Crystal  Symmetry  System  measured  Functional  Calculated lowest direct band-gap energy E_dir [eV]
zinc tin lead chloride ZnSnPbCl₆  P312, no. 149  on the lattice of CdSnPbCl6  -  HSE03  2.399
lead tin oxide PbSnO₃  I4/m, no. 87  -3% biaxial strain in the (001) plane  unstrained PbSnO3 (Fd-3m): band gap = 2.8 eV (powder, UV-vis diffuse reflectance)  r2SCANh  2.803